crystal & symmetry & system & experiment & functional & remark & result \\
\hline
HfRhCuAl & No. 216 & - & - & MACE-MPA-0 (machine-learned potential) & - & G_Hill 32.58 GPa; aggregate Young's modulus Y (VRH) 91.29 GPa; C11 169.4 GPa; C12 145.8 GPa; C44 62.41 GPa; Hill-averaged Poisson ratio 0.401 \\
BaAgGa3 & No. 119 & - & - & AM05 & - & heat of formation -0.39 eV atom⁻¹ \\
SrCuGe & No. 194 & - & - & PBEsol & without LO-TO splitting & highest optical phonon frequency at Γ 229 cm^-1 \\
ScAlSi & Cmcm & - & - & HSE06 & - & heat of formation -0.63 eV atom⁻¹ \\
HfZrCo2As2 & No. 115 & - & - & PBEsol & - & elastic Debye temperature θD 409.0 K \\
Y3PtGa3Si2 & P-62m & - & - & r2SCAN & - & room-temperature resistivity 63.1 μΩ cm \\
L1₂-ordered Pd3Ag & - & - & - & r2SCAN & - & average volume per atom 15.4 A^3/atom \\
Zr2Ta2SiGe & No. 63 & - & - & PBEsol & doubtful: it relaxed to a cell whose proportions differ from the given one's by over 8% & longitudinal wave velocity of the polycrystalline aggregate 5.110 km s⁻¹; transverse acoustic velocity vT in polycrystalline form 2.683 km s⁻¹; elastic Debye temperature θD 341.0 K \\
Sc4HfTiIn6 & No. 139 & (001) in-plane biaxial strain of +1.5% & - & PBEsol & - & average volume per atom 21.1 A^3/atom \\
BiGaO2S & No. 99 & - & - & r²SCAN+D3(BJ) & - & ε(0) 27.6 \\
CuPt-type Ga2AsSb & - & - & - & HSE06 & doubtful: it includes the strain energy of another functional's geometry & heat of formation -0.32 eV atom⁻¹ \\
LuAlBr5Cl & P1 & - & - & HSE06+D3 & - & average volume per atom 30.8 A^3/atom \\
LuZr2N3 & No. 164 & - & - & PBEsol & - & average volume per atom 12.1 A^3/atom \\
Ra2ZrSnO6 & Fm-3m & - & - & HISS+SOC & - & calculated bandgap 6.77 eV \\
B3 BeSe & - & - & - & HSE06+BSE & - & refractive index at 589 nm including excitonic effects 2.685 \\
MoCo3Al2 & P4/mmm & - & - & r2SCAN & - & average volume per atom 11.7 A^3/atom \\
Ba4MgCd & No. 123 & - & - & PBEsol & without LO-TO splitting & highest optical phonon frequency at Γ 161 cm^-1 \\
TiMoC & Cm & - & - & r2SCAN & - & density of electronic states g(E) within roughly 0.2 eV on either side of the Fermi level 0.436 states/eV per atom \\
Au2HgSnTe4 & No. 121 & - & - & MACE-MPA-0 (machine-learned potential) & - & heat of formation -0.15 eV atom⁻¹ \\
Ni5PdCu2 & No. 139 & - & - & PBEsol & - & net magnetic moment μ 0.35 μB per atom \\
IrRu & C2/m & - & - & SevenNet-0 (machine-learned potential) & - & max. Γ phonon freq. (computed cell) 129.8 cm^-1; alloy formation energy referenced to the P63/mmc phases of ruthenium and iridium -37.53 meV atom⁻¹ \\
HgZnSSe & No. 25 & - & - & SCAN0 & - & calculated bandgap 1.85 eV \\
SrRuNiO6 & P312 & - & - & HSE06 & - & average volume per atom 12.8 A^3/atom \\
orthorhombic tridymite (SiO2) & No. 20 & +0.8% axial strain in the [100] direction & unstrained SiO2 (C2221): volume = 15.08 Å³/atom (diffraction) & PBEsol & - & average volume per atom 15.5 A^3/atom \\
Y2C & No. 63 & - & - & PBEsol & - & lowest Γ-point phonon frequency excluding acoustic modes (imaginary reported as negative) 80.81 cm^-1 \\
VWRhPd & Pmmm & - & - & MACE-MPA-0 (machine-learned potential) & - & bulk modulus 233 GPa \\
Mg2Cd3ZnS6 & No. 115 & - & - & HSE06 & - & calculated bandgap 2.93 eV \\
Sn3Ge3Si2 & P3m1 & - & - & LDA & - & heat of formation 0.10 eV atom⁻¹ \\
CdZn3Se2Te2 & No. 160 & uniaxially strained by +2.25% along [11-20], zero transverse strain & - & HSE06 & - & mean distance to the closest neighbouring atom 2.575 Å; smallest first-neighbour distance of tellurium 2.644 Å; first-shell Te bond distance (max.) 2.768 Å \\
Ga4BAs5 & No. 119 & - & - & CHGNet 0.3.0 (machine-learned potential) & - & lowest Γ-point phonon frequency excluding acoustic modes (imaginary reported as negative) 25.23 cm^-1 \\
RhCu & No. 123 & - & - & LDA & - & density of electronic states g(E) within roughly 0.2 eV on either side of the Fermi level 1.660 states/eV per atom; average Fermi velocity 3.004 10⁵ m/s; maximum site-projected spin moment 0.000 μB; direction-averaged ωp 7.035 eV; Drude ħω_p (ab-plane component) 7.484 eV; Drude ħω_p (c-axis component) 6.036 eV \\
Cd3Se2Te & No. 156 & - & - & MS-B86bl & - & calculated bandgap 0.41 eV \\